Crystal & Symmetry & Case & Method & Remark & Result & observed \\
\hline
In4AsPSb2 & Cm & +3.6% shear strain between [010] and [100] & r²SCAN0 & doubtful: the step to a band edge, which was taken from another method's bands, may not hold here & calculated Eg^dir 1.182 eV & - \\
Al3NAs2 & I-4m2, no. 119 & +1.5% uniaxial strain along [110], other dimensions held & HSE06 & - & calculated Eg^dir 0.997 eV & - \\
Ti2Os3P2 & R3m & - & HSE06 & - & calculated Eg^dir 0.573 eV & - \\
LaLu3Te4F4 & Imm2, no. 44 & - & DD-PBE0+SOC & - & calculated Eg^dir 1.302 eV & - \\
BiBr3 & C2/m, no. 12 & +0.5% biaxial strain in the (001) plane & rVV10 & - & calculated Eg^dir 2.433 eV & - \\
K2S2O5 & P2_1/m, no. 11 & - & SOGGA & - & calculated Eg^dir 3.398 eV & - \\
PtSSe & C2/m, no. 12 & - & HSE06 & - & calculated Eg^dir 1.668 eV & - \\
GaNbO4 & I-4, no. 82 & - & DD-RSH-CAM & - & calculated Eg^dir 9.440 eV & - \\
Ba5Te3SSe & Cm, no. 8 & - & GLLB-SC & - & calculated Eg^dir 3.620 eV & - \\
CdPbC4N4S4 & C2 & - & optB88-vdW & - & calculated Eg^dir 2.929 eV & - \\
Al5As3Sb2 & I-4m2 & - & revPBE0 & - & calculated Eg^dir 2.337 eV & - \\
SrHN & Cmcm, no. 63 & - & PBEsol+D3(BJ) & - & calculated Eg^dir 1.173 eV & - \\
Ba2CuO2Br & R-3m, no. 166 & - & HSE06 & - & calculated Eg^dir 3.885 eV & - \\
MgHg2Zn3Te6 & P3m1, no. 156 & -1.2% uniaxial strain along [0001] & HSE06 & - & calculated Eg^dir 1.188 eV; E_strain 1.000 meV per atom; uniaxial tensile stress (negative in compression) -0.835 GPa & - \\
Na2PbSnCl6 & R3 & -2% uniaxial strain along [0001] & PBE0 & - & calculated Eg^dir 5.117 eV & - \\
wurtzite InN & P6_3mc, no. 186 & +4.5% shear strain between [1-100] and [0001] & HSE12s & - & calculated Eg^dir 0.729 eV & unstrained InN (P63mc): band gap 0.7 eV (approximate) \\
Na2LaBiTeS3 & Pm, no. 6 & +1% uniaxial strain along [001], other dimensions held & HSE06 & - & calculated Eg^dir 2.673 eV & - \\
HfTiN2O & I4mm & - & HSE06 & - & calculated Eg^dir 2.536 eV & - \\
GeSi2 & I-4m2, no. 119 & -2% biaxial strain in the (001) plane & HSE06 & - & calculated Eg^dir 1.293 eV & - \\
Cu2B2S3Se & C2, no. 5 & +2% biaxial strain in the (001) plane, other dimensions held & mBJ & - & calculated Eg^dir 2.187 eV & - \\
Zn2Hg4Se3S3 & P1, no. 1 & - & HSE06 & - & calculated Eg^dir 0.870 eV; hole eff. mass (directional harmonic avg.) 0.198 m_0 & - \\
Rb2TiBr4Cl2 & I4/mmm, no. 139 & - & HSE06 & - & calculated Eg^dir 2.571 eV & - \\
CdHg2SeTe2 & I-4m2, no. 119 & - & HSE06 & - & calculated Eg^dir 0.352 eV; hole eff. mass (directional harmonic avg.) 0.077 m_0 & - \\
Al4NPAs2 & P-4m2 & - & r2SCAN & - & calculated Eg^dir 1.127 eV & - \\
PdP2 & C2/c, no. 15 & -0.8% uniaxial strain along [001] & B3PW91 & - & calculated Eg^dir 1.850 eV & - \\
ZnTe & R3m, no. 160 & - & HSE06 & - & calculated Eg^dir 2.270 eV & ZnTe (zinc blende, F-43m): band gap 2.25 eV \\
Al7P3As3Sb & R3m, no. 160 & on the lattice of Ga7P3As3Sb & HISS+SOC & - & calculated Eg^dir 1.581 eV & - \\
Ga6Se5S & P3m1, no. 156 & +2.4% uniaxial strain along [1-100], other dimensions held & HSE06+D3(BJ) & - & calculated Eg^dir 1.588 eV; E_strain 4.471 meV per atom; uniaxial tensile stress (negative in compression) 2.532 GPa & - \\
RbZn2BO3Br2 & R32 & - & r²SCAN+D4 & - & calculated Eg^dir 4.519 eV & optical gap 5.79 eV (UV absorption edge) \\
GaAlO3 & P21/m & on the lattice of ScAlO3 & r²SCANh & - & calculated Eg^dir 4.262 eV & GaAlO3 (alloy, R-3c): band gap 6.45 eV (film, XPS energy-loss onset) \\
Zn4Se3Te & Cm, no. 8 & - & HSE06 & - & calculated Eg^dir 1.925 eV & - \\
AlSiP & R3m & +1.5% biaxial strain in the (11-20) plane & r2SCAN & - & calculated Eg^dir 2.153 eV & - \\